With r2SCAN meta-GGA, we obtain for InAg3 [P-3m1] an average volume per atom of 18.9 A^3/atom. Experimentally, InAg3 (Pm-3m) has a volume of 17.79 Å³/atom (diffraction). With r2SCAN meta-GGA, we obtain for AgRbO [I4/mmm] (initial space group I-4) an average volume per atom of 24.4 A^3/atom. Experiment gives AgRbO (I4/mmm) a volume of 23.74 Å³/atom (diffraction). Calculations on In3GaP4 [P-43m] (-3% uniaxial strain along [110]) with DFT (PBE) yield an average volume per atom of 24.6 A^3/atom. Calculations on NiPtTi2Si4 [Pm] with PET-OMat-S (machine-learned potential) yield an average volume per atom of 14.9 A^3/atom. With PET-MAD-S 1.6 (machine-learned potential), we obtain for TaCu3Se2S2 [Cmm2] (+1% equibiaxial strain in (001)) an average volume per atom of 22.1 A^3/atom. With SevenNet-0 (machine-learned potential), we obtain for TiMg2GeO6 [R3] an average volume per atom of 10.3 A^3/atom. Calculations on In4ZnCdO8 [F-43m] with DFT (PBEsol) yield an average volume per atom of 13.2 A^3/atom. Calculations on Ga2CO [P3m1] with SevenNet-0 (machine-learned potential) yield an average volume per atom of 12.7 A^3/atom. Calculations on CuCoSi2 [Pmc21] with MACE-MPA-0 (machine-learned potential) yield an average volume per atom of 12.3 A^3/atom. Calculations on TiBaO3 [Amm2] (uniaxially strained by +1% along [010]) with DFT (PBEsol) yield an average volume per atom of 12.9 A^3/atom. Measurements on unstrained TiBaO3 (Amm2) find a volume of 12.85 Å³/atom (diffraction). With DFT (PBE), we obtain for ZrCo3B2 [P6/mmm] an average volume per atom of 10.3 A^3/atom. In experiments on it, the volume is 10.39 Å³/atom (diffraction). Calculations on Ga2AlAsSb2 [Imm2] with PET-OMat-S (machine-learned potential) yield an average volume per atom of 27.8 A^3/atom. With DFT (PBEsol), we obtain for SnPbLa2O6 [P4/mmm] an average volume per atom of 15.2 A^3/atom. With DFT-LDA, we obtain for rock salt VH an average volume per atom of 7.3 A^3/atom. With DFT (PBEsol), we obtain for alpha-V2O5 [Pmmn] an average volume per atom of 12.5 A^3/atom. Experiment gives V2O5 (Pmmn) a volume of 12.91 Å³/atom (diffraction). With DFT (PBEsol), we obtain for HfAlLuO5 [Amm2] (under 2 GPa) an average volume per atom of 12.8 A^3/atom. Calculations on Gd2Cs3Br9 [R-3c] with PBE+U yield an average volume per atom of 41.0 A^3/atom. Calculations on CrWGe2Si2 [Amm2] (+1% equibiaxial strain in (100)) with DFT-LDA yield an average volume per atom of 13.4 A^3/atom. Calculations on TaFeBa2O6 [P4/mmm] (-2% equibiaxial strain in (001)) with DFT (PBE) (remark: not the ground state) yield an average volume per atom of 13.6 A^3/atom. Calculations on Ti2ZrHfO8 [P-4m2] (-0.8% equibiaxial strain in (110)) with DFT (PBEsol) yield an average volume per atom of 12.6 A^3/atom. Calculations on Ga4P2AsSb [Amm2] with PET-OMat-S (machine-learned potential) yield an average volume per atom of 23.8 A^3/atom. Calculations on alpha-Ti [P63/mmc] with CHGNet 0.3.0 (machine-learned potential) yield an average volume per atom of 17.4 A^3/atom. When it is measured, the volume is 17.64 Å³/atom (diffraction). With DFT (PBE), we obtain for Ag3Li3NAs [P3m1] an average volume per atom of 15.3 A^3/atom. With SevenNet-l3i5 (machine-learned potential), we obtain for BiInAu2Co [P3m1] an average volume per atom of 22.9 A^3/atom.